First-principles data

- MgZn2O3 (I4/mmm), at 1.5 GPa: WC theoretical lowest direct bandgap 2.715 eV; vs experimental value: MgZn2O3 (alloy, P63mc): band gap 3.99 eV (film, optical transmission)
- YNi4Si (yttrium nickel silicide) (No. 65): RPA@r2SCAN formation enthalpy -0.56 eV per atom
- HfRhP (P-62m): DFT (PBEsol) (remark: without LO-TO splitting) maximum zone-center phonon frequency (no LO-TO splitting) 360 cm-1
- fluorite-type lutetium dihydride (No. 225), under +1.5% shear between [001] and [110]: hybrid DFT (HSE06) (remark: without LO-TO splitting) maximum zone-center phonon frequency (no LO-TO splitting) 1223 cm-1; vs experimental value: unstrained LuH2 (Fm-3m): highest zone-centre phonon 1200 cm⁻¹ (powder, Raman spectroscopy)
- RbLi2OCl (P4/mmm): DFT (PBEsol) formation enthalpy -1.54 eV per atom
- Sn3TeSeI2 (No. 8): hybrid DFT (HSE06) cell volume per atom 38.0 Å³/atom
- Ru-Ag-Zn-Sn compound RuAgZnSn (No. 216): PBEsol+DMFT highest long-lived on-site d-electron moment in the paramagnetic (PM) phase 0.175 μB, instantaneous d-shell moment (maximum over sites) 1.415 μB, m*/m_band 1.191
- B2AsSb (No. 160), uniaxial strain ε = +3% along [1-100]: DFT (r2SCAN) wavenumber of the lowest-lying optical phonon at the Brillouin zone centre (negative if imaginary) 115.0 cm-1, isotropic average of the lattice thermal conductivity tensor at 300 K 238.1 W/(m K), in-plane (⊥ c) lattice thermal conductivity at 300 K 270.4 W/(m K), lattice thermal conductivity in the c direction at 300 K 173.4 W/(m K), average lattice thermal conductivity of the isotopically pure crystal at 300 K 301.4 W/(m K)